rev-vdW-DF2 run on trigonal C2HgTl2 in P-3m1 finished: computed band gap = 0.00 eV
r²SCAN run on trigonal ordered Cd0.5Mg0.5S0.5Te0.5 in P3m1 finished: computed band gap = 1.14 eV
PBEsol run on tetragonal Br4Cd3F2 in I4/mmm (remark: doubtful) finished: harmonic mean of the directional hole effective masses = 1.357 m0
PBE run on Sr2TiRuO6 in I4/m, -3.6% biaxial strain in the (100) plane, other dimensions held (remark: doubtful) finished: net magnetization = 0.20 μ_B/atom
r²SCAN run on orthorhombic AlHf2LiO6 in Pmm2 finished: heat of formation = -3.18 eV atom⁻¹
MACE-MPA-0 (machine-learned potential) run on orthorhombic AgCe2CoIn in Pmc2_1, -1% biaxial strain in the (100) plane finished: energy relative to the unstrained structure = 1.100 meV/atom, half-trace of the in-plane stress tensor (compression negative) = -0.767 GPa
PBEsol run on wurtzite CSi, started as wurtzite finished: V/N = 10.3 Å^3/atom; vs experimental value: volume = 10.34 Å³/atom (diffraction)
Tersoff (force field) run on cubic Ge in Ia-3 finished: bulk modulus K = 72 GPa; vs experimental value: Ge (diamond cubic, Fd-3m): bulk modulus = 77 GPa
PBE+D3(BJ) run on trigonal Hf3S5Se in P3m1 finished: cell parameter a = 3.618 Å, unit-cell parameter c = 17.43 Å, density = 6.509 g/cm3, mean NN distance = 2.550 Å
HSE06 run on monoclinic As2Br2GaTa in Pm, at 1.5 GPa finished: computed minimum direct energy gap = 1.117 eV
MACE-MPA-0 (machine-learned potential) run on trigonal Al2BiO6Y in P-3m1 finished: heat of formation = -2.74 eV atom⁻¹
PBEsol run on cubic HfNi4Sn in F-43m, +1% biaxial strain in the (001) plane finished: DOS near EF (about ±0.2 eV) = 0.878 states/eV per atom, energy relative to the unstrained structure = 1.926 meV/atom, half-trace of the in-plane stress tensor (compression negative) = 2.418 GPa